Simulation summary

CaC2-type LuC2 in I4/mmm by DFT-r2SCAN → B0 132 GPa
ScFe6Ge4As2 in P6/mmm, #191 by DFT-PBE → magnetization M 0.00 μB per atom
KBiFeOsO6 in R3, #146 by DFT-r2SCAN → magnetization M 0.00 μB per atom
CoSe in F-43m by DFT-r2SCAN → volumetric mass density 5.44 g/cm^3, formation energy ΔEcp relative to the most competing phases -7 meV atom⁻¹, cohesive energy (E_coh) 3.93 eV per atom; vs experiment: CoSe (P63/mmc): cohesive energy 3.74 eV per atom (heats of formation); CoSe (phase not stated): density 7.65 g/cm³ (hexagonal)
LiCuFe2S4 in Pc, #7 by DFT-r2SCAN → cell volume per atom 18.9 Å^3/atom
CsPbBi in C222_1, #20 by HSE06 with spin-orbit coupling → computed band gap Eg 0.93 eV
Ir6PtB3 in R3m, #160 by DFT-PBEsol → cell volume per atom 12.0 Å^3/atom
PbCu2S2 in I4/mmm, #139 by HSEsol → cell volume per atom 17.4 Å^3/atom
GdTi2B6 in Pmma, #51 by DFT-PBE → cell volume per atom 10.0 Å^3/atom
NaTlSn2 in P4/mmm, #123 by DFT-r2SCAN → cell volume per atom 26.9 Å^3/atom
ilmenite-type AgSbO3 by r²SCANh → computed band gap Eg 1.62 eV; vs experiment: optical gap 2.5 eV (at room temperature, by spectroscopic ellipsometry, on a pressed pellet)
Li11N4 in P-6m2, #187 by DFT-r2SCAN → volumetric mass density 1.25 g/cm^3, formation energy ΔEcp relative to the most competing phases 61 meV atom⁻¹, cohesive energy (E_coh) 2.82 eV per atom, total density of states (TDOS) at EF 0.23 per eV per atom
BiXeF7 in P2_1/m, #11 by DFT-r2SCAN → magnetization M 0.00 μB per atom
Li2CoGeO4 in Pc by DFT-PBE → cell volume per atom 11.2 Å^3/atom
CsKTe in F-43m, #216 by DFT-r2SCAN → cell volume per atom 53.7 Å^3/atom
NiRh in P-6m2, #187 by DFT-r2SCAN → formation energy from the elements 0.05 eV per atom